Crystal  Space group  Case  Method  Volume [Å³ per atom]  experiment
hexagonal Ni4GeSi  P-6m2  -  DFT (PBE)  11.5  -
orthorhombic Nb2SC  Imm2  -  SevenNet-0 (machine-learned potential)  14.2  -
hexagonal Ti4CoAlN2  P-6m2  -1.5% uniaxial strain along [0001]  DFT (PBEsol)  12.0  -
orthorhombic Cd2SeSO8  Amm2  -1.6% biaxial strain in the (001) plane  DFT (PBE)  14.3  -
tetragonal Mg6N2PSb  P4/mmm  -1.2% uniaxial strain along [110]  SevenNet-0 (machine-learned potential)  15.6  -
rhombohedral MoReS4  R3m  at 1.5 GPa  PBE+D3(BJ)  16.6  -
hexagonal CuIn2GeO6  P-6m2  -3% biaxial strain in the (11-20) plane  DFT-LDA  11.3  -
α-GeSe  Pnma  -  DFT-LDA  22.5  volume 22.57 Å³/atom (diffraction)